Computed values

At the GGA-PBEsol level, a sheet of PtAsF (+0.75% uniaxial strain in its plane, at right angles to a shortest lattice vector) (remark: without LO-TO splitting) shows a maximum zone-center phonon frequency (no LO-TO splitting) of 342 cm⁻¹.

At the SCAN level, NiPS3 (C2/m) ((001) biaxial strain, ε = +0.5%) shows a magnetization M of 0.00 μB/atom.

At the GGA-PBEsol level, intermetallic NiFe (Pm-3m) (remark: without LO-TO splitting) shows a maximum zone-center phonon frequency (no LO-TO splitting) of 215 cm⁻¹.

At the MACE-MPA-0 (machine-learned potential) level, intermetallic LiNiGa2 (Fm-3m) (using the LiPtGa2 cell parameters) shows a lowest zone-centre optic mode frequency (negative when imaginary) of 111.1 cm⁻¹.

At the r2SCAN+rVV10 level, H4NBr phase IV shows a calculated lowest direct band-gap energy E_dir of 4.893 eV.

At the GGA-PBEsol level, ordered Sn0.5Si0.5O2 (C2) (remark: doubtful) shows a hole eff. mass (directional harmonic avg.) of 6.438 m_e.

According to SCAN, GaAl2AsSb2 (Pm) (remark: doubtful: it includes the strain energy of another functional's geometry) has a formation energy of -0.28 eV/atom.

At the GGA-PBEsol level, In4AlBN6 (P3m1) shows a formation energy of -0.16 eV/atom.

According to r2SCAN+D3(BJ), Si3C (P-4m2) has a density of states within about 0.2 eV of the Fermi energy of 0.083 states/eV per atom.

According to SevenNet-0 (machine-learned potential), ordered Ga0.75Al0.25N (Cm) (ε_[001] = +1.5%, uniaxial) has a mean atomic volume of 11.5 Å^3/atom.

According to PET-OMat-S (machine-learned potential), the sodium platinum germanide NaPtGe3 (I4mm) has a lowest zone-centre optic mode frequency (negative when imaginary) of 71.89 cm⁻¹.

According to GFN1-xTB (tight binding), MnP-type NiSi (Pnma) (remark: doubtful: it relaxed to a cell whose proportions differ from the given one's by over 8%) has a mean atomic volume of 13.9 Å^3/atom. Experimentally, NiSi (Pnma) has a volume of 12.15 Å³/atom (diffraction).

At the GGA-PBE level, NbWO5 (Amm2) (+1.2% biaxial strain in the (001) plane) shows a calculated bandgap of 0.00 eV.

At the GGA-PBE level, ordered NaCl0.5Br0.5 (R-3m) ((10-10) biaxial strain, ε = +1%) shows a mean atomic volume of 25.4 Å^3/atom.

According to r²SCAN, the chromium nickel selenide CrNiSe2 (P-3m1) has a density of states within about 0.2 eV of the Fermi energy of 0.296 states/eV per atom, a spin polarization around the Fermi energy of 97.62 % and a maximum site-projected spin moment of 3.001 μ_B.

According to GGA-PBEsol, the bismuth iron aluminum oxide Bi2FeAlO6 (C2/m) (at 2 GPa) (remark: doubtful) has a maximum site-projected spin moment of 2.217 μ_B.